DFT results

DFT (r2SCAN) gives Hg3Se2Te (space group P3m1) (in the Cd3Se2Te lattice) an average nearest-neighbour interatomic distance of 2.688 Å and an avg. NN distance at the Hg site (4 neighbors) of 2.720 Å.
r²SCAN+D3(BJ) predicts that 2H-NbSe2 (space group P63/mmc) (+4.5% biaxial strain in the (0001) plane) has a volume of 23.8 Å^3/atom. As measured, unstrained NbSe2 (P63/mmc) has a volume of 21.44 Å³/atom (diffraction).
DFT-LDA predicts that InBaLiSb2 (space group I-4m2) has a volume of 28.0 Å^3/atom.
DFT (PBEsol) predicts that silicon carbide (SiC) (space group Pnnm) (remark: without LO-TO splitting) has a highest-frequency Γ mode without LO–TO splitting of 944 cm^-1. Experiment gives SiC (3-layer polytype, F-43m) a highest zone-centre phonon of 795 cm⁻¹ (Raman).
DFT (r2SCAN) predicts that ZrScMg (space group P4/nmm) has an electronic density of states near the Fermi level (within about 0.2 eV) of 0.837 states/eV per atom, an isotropically averaged Drude plasma energy of 3.321 eV, a Drude plasma frequency for light polarized in the basal plane of 3.841 eV, a bare c-axis plasma frequency ωp,c of 1.892 eV, a directionally averaged resistivity–mean free path product of 18.27 10⁻¹⁶ Ω m² and a basal-plane resistivity scaling figure of merit (ρ0λ) of 13.80 10⁻¹⁶ Ω m².
DFT (PBEsol) gives HgBaSbH (space group P4/nmm) (in the BaHgAsH lattice) a computed electronic band gap of 0.00 eV.
DFT (r2SCAN) gives InTi3B4 (space group Pmmm) (in the Sc3InB4 lattice) an electron-phonon resistivity at 300 K of 38.1 μΩ-cm.
DFT (r2SCAN) gives AlGa4P3Sb2 (space group R3m) (in the Ga4AlAs3Sb2 lattice) an average nearest-neighbour interatomic distance of 2.476 Å and an avg. NN distance at the P site (4 neighbors) of 2.480 Å.
vdW-DF2 gives AgIr2Sn2 (space group P-3m1) an electronic density of states near the Fermi level (within about 0.2 eV) of 0.581 states/eV per atom.
DFT (PBEsol) gives Sr2Au3Si (space group Pmm2) a volume of 23.9 Å^3/atom.
optB88-vdW predicts that BiSb3Se4Te2 (space group Cm) (remark: doubtful: it includes the strain energy of another functional's geometry) has a formation enthalpy of -0.25 eV atom⁻¹.
HISS predicts that CuYBaS3 (space group Cmcm) (+1.12% shear deformation between [001] and [010]) has a computed direct band gap of 2.817 eV, an energy difference ΔE with respect to the unstrained lattice of 0.098 meV atom⁻¹ and a shear stress τ of 0.124 GPa.
DFT (PBEsol) predicts that Al4BAs3P2 (space group R3m) has an electron effective mass m* of 0.13 mₑ.
DFT-LDA gives CuFe2MnN (space group P4/mmm) an electronic density of states near the Fermi level (within about 0.2 eV) of 1.280 states/eV per atom, a spin polarisation near the Fermi level of -33.89 % and a maximum site-projected spin moment of 2.659 μB.
SCAN+rVV10 gives ZnNi4As3 (space group P-6m2) (remark: doubtful: it includes the strain energy of another functional's geometry) a formation enthalpy of -0.25 eV atom⁻¹.
SevenNet-0 (machine-learned potential) gives Si3CO8 (space group C2) a GH of 24.45 GPa, a polycrystalline Young's modulus (Hill) of 64.16 GPa, a ν_VRH of 0.312, an isotropic aggregate VP of 6.475 km s⁻¹, a vt (polycrystal) of 3.386 km s⁻¹ and a θD^el of 461.9 K.
TASK predicts that Zn3Mg2S2Te3 (space group R3m) has a computed electronic band gap of 2.01 eV.
B3PW91 gives TaTlK2Se4 (space group I-42m) a volume of 33.6 Å^3/atom.
PET-OMAD-S (machine-learned potential) predicts that AlGaN2 (space group Pmmn) has an isotropic average of the lattice thermal conductivity tensor at 300 K of 15.90 W m-1 K-1 and a directionally averaged lattice thermal conductivity at 300 K without isotope scattering of 15.97 W m-1 K-1.
DFT (r2SCAN) predicts that MgS2 (space group Pa-3) (+1% biaxial strain in the (001) plane) (remark: without LO-TO splitting) has a highest-frequency Γ mode without LO–TO splitting of 497 cm^-1.
DFT (r2SCAN) predicts that AgAuBr6 (space group R-3) (remark: doubtful: the gap is so narrow that the bands may be inverted) has an orientationally averaged effective hole mass (harmonic average) of 1.119 mₑ.
HSE06+D3 gives niobium oxide diiodide (NbOI2) (space group C2/m) a frequency of the highest optical mode at Γ in the computed cell of 283.5 cm^-1.
DFT (r2SCAN) gives HfZnN2 (space group I41/amd) an orientationally averaged effective hole mass (harmonic average) of 0.572 mₑ and a ΔE relative to P3m1 of 61.05 meV atom⁻¹.
HSE12s predicts that CsK2OI (space group P4/mmm) has a computed direct band gap of 1.728 eV.
PBE0 gives molybdenum trioxide (MoO3) (space group P-421m) a computed electronic band gap of 3.22 eV. As measured, MoO3 (Pnma) has a band gap of 2.9 eV.
MS-B86bl predicts that ScGdO2 (space group R-3m) (in the LuScO2 lattice) has a maximum site-projected spin moment of 6.803 μB.
HISS gives MoIr3 (space group P63/mmc) (+1.5% biaxial strain in the (0001) plane) a computed electronic band gap of 0.00 eV.
hybrid DFT (HSE06) gives InRhHf4 (space group P4/mmm) ((001) in-plane biaxial strain of +2.4%, no out-of-plane cell relaxation) an electronic density of states near the Fermi level (within about 0.2 eV) of 0.514 states/eV per atom, an energy difference ΔE with respect to the unstrained lattice of 19.49 meV atom⁻¹ and an average in-plane normal stress (+ tensile, − compressive) of 6.173 GPa.
DFT (r2SCAN) predicts that Zn6Ti3Si2Ge (space group C2/m) has a volumetric mass density of 6.463 g/cm^3, an average nearest-neighbour interatomic distance of 2.661 Å, a lattice parameter along the a axis of 9.605 Å, a unit-cell parameter b of 5.340 Å, a length of lattice vector c of 6.667 Å and a lattice angle β of the conventional cell of 92.81 deg.
DFT (r2SCAN) predicts that Zn6Pt3CuMg2 (space group Imm2) has a formation enthalpy of -0.44 eV atom⁻¹.
DFT-LDA gives TiSi2C3 (space group P3m1) an orientationally averaged effective hole mass (harmonic average) of 0.709 mₑ.
hybrid DFT (HSE06) gives ZnMgSe2 (space group Pna21) a formation enthalpy of -1.14 eV atom⁻¹.